[PBEsol] defect chalcopyrite ZnGa2Se4 in I-4 (remark: without LO-TO splitting): highest optical phonon frequency at Γ = 254 1/cm; vs measured: highest zone-centre phonon = 259 cm⁻¹ (room-temperature Raman)
[SCAN] cubic potassium metatantalate in Pm-3m, No. 221 (remark: doubtful): hole effective mass (harmonic mean over directions) = 1.467 m_e
[PBEsol] rhombohedral Ag1 Co2 Cu1 in R3m, No. 160, +1% isotropic strain within the (0001) plane: perpendicular strain ε⊥ along the (0001) normal = -0.698 %
[r²SCAN+rVV10] IrPdNiSi6 in Imm2: average DOS within approximately ±0.2 eV of the Fermi level = 0.162 states/eV per atom
[PBEsol] tetragonal C2 N3 Ti5 in I4/mmm, No. 139: average DOS within approximately ±0.2 eV of the Fermi level = 0.355 states/eV per atom
[PBEsol] rhombohedral Al1 B3 N2 P2 in R3m, No. 160, at 3 GPa: volumetric change = -1.460 %
[LDA] ZrVSe2Te2, sheet: total magnetic moment per atom = 0.2 μ_B/atom
[PBEsol] trigonal Hf2 S3 Se3 V1 in P3m1, No. 156: maximum site-projected spin moment = 1.160 Bohr magnetons
[optB88-vdW] trigonal S1 Se1 Zr1 in P3m1, No. 156, uniaxial [11-20] strain of +1.2% (remark: without LO-TO splitting): highest optical phonon frequency at Γ = 303 1/cm
[PBEsol] monoclinic N4 Pb1 Si2 in P21/m, No. 11: cell volume per atom = 13 Å³/atom
[HSE06] rhombohedral Na1 Se2 V1 in R-3m, No. 166, at the lattice parameters of NaInSe2: maximum site-projected spin moment = 1.942 Bohr magnetons
[PET-MAD-S 1.6+D3(BJ) (machine-learned potential)] Ru4Ge3Si in R3, -1.5% biaxial strain in the (0001) plane: cell volume per atom = 14 Å³/atom